PBE run on orthorhombic potassium strontium vanadate (KSrVO4) [Pnma], -1.5% (100) biaxial strain finished: hole mass (harmonic mean over directions) = 2.179 m_e, energy relative to the unstrained cell = 2.994 meV/atom, mean in-plane stress, positive in tension = -1.765 GPa
PBE run on Pb2LaIrO6 [R-3] finished: energy of formation = -1.55 eV per atom
PBE run on trigonal GaCaGeH [P3m1], -1% (0001) biaxial strain (remark: without LO-TO splitting) finished: top optical phonon = 1149 cm⁻¹
rev-vdW-DF2 run on WCrP2I2 [P-6m2], on the lattice of WMoP2I2 (remark: doubtful) finished: density of states within about 0.2 eV of the Fermi level = 0.713 states/eV per atom
HSE06 run on cubic lanthanum vanadite (LaVO3) [Pm-3m] (remark: doubtful) finished: largest spin moment on one atom = 1.407 μB [experimental value: LaVO3 (distorted perovskite, Pnma): ordered moment 1.3 μB (for V, neutron scattering)]
r2SCAN run on tetragonal NbZrHfN3 [I4mm], +1.6% (001) biaxial strain finished: calculated band gap = 0.00 eV
PET-OMat-S (machine-learned potential) run on CoRuSi2Ge2 [R-3m] finished: energy of formation = -0.18 eV per atom
PBEsol run on Ti3MoSi4 [Pmmm] (remark: without LO-TO splitting) finished: top optical phonon = 407 cm⁻¹
LDA run on Ga7AlP3As5 [Cm], +3% uniaxial strain along [001], other dimensions held finished: calculated band gap = 0.36 eV
rev-vdW-DF2 run on trigonal Mo2Sn2SSe7 [P3m1] finished: volume = 22.6 Å³ per atom
PBE run on Cu3TaAs2I2 [Cmm2] (remark: doubtful) finished: mean electron mass = 1.32 electron masses
PBEsol run on trigonal ZnCd2Te3 [P3m1], -1.2% (0001) biaxial strain finished: calculated band gap = 0.63 eV